## MgZnO2 (space group Cm), +1.5% uniaxial strain along [001]
SevenNet-0 (machine-learned potential) results
volume per atom: 12 Å3/atom

## ZnCoCs6Cl10 (space group #121)
PBEsol results
volume per atom: 33 Å3/atom

## t-zirconium(IV) oxide, -0.5% uniaxial strain along [110]
PET-OMat-S (machine-learned potential) results
volume per atom: 12 Å3/atom
experiment: unstrained ZrO2 (P42/nmc): volume = 11.16 Å³/atom (diffraction)

## Li3P (space group P6/mmm)
LDA results
volume per atom: 19 Å3/atom
experiment: Li3P (P63/mmc): volume = 14.63 Å³/atom (167 K, diffraction)

## CdCoSb2S2 (space group #6), -1% biaxial strain in the (001) plane
LDA results
volume per atom: 20 Å3/atom

## CrZrN2 (space group #187)
SevenNet-0 (machine-learned potential) results
volume per atom: 11 Å3/atom

## Al2NiCo (space group #123), -2.4% biaxial strain in the (110) plane
PBE results
volume per atom: 12 Å3/atom

## Al3O4 (space group #74)
r²SCAN+rVV10 results
volume per atom: 9 Å3/atom

## CdPbTe2 (space group #115)
PBE results
volume per atom: 42 Å3/atom

## AlB3N4 (space group #44), at 4 GPa
PET-OMat-S+D3(BJ) (machine-learned potential) results
volume per atom: 9 Å3/atom

## InAl2 (space group I4/mmm)
PBEsol results
volume per atom: 19 Å3/atom

## WMoN2 (space group Imm2)
MACE-MPA-0 (machine-learned potential) results
volume per atom: 10 Å3/atom

## Ti3Pb2BaO9 (space group #65)
SevenNet-0 (machine-learned potential) results
volume per atom: 13 Å3/atom

## PdRbCsIBr5 (space group #44)
r²SCAN results
volume per atom: 35 Å3/atom

## Cu3Zn7 (space group #5)
PET-OMat-S (machine-learned potential) results
volume per atom: 14 Å3/atom

## Y2ScN3 (space group #164)
PBEsol results
volume per atom: 13 Å3/atom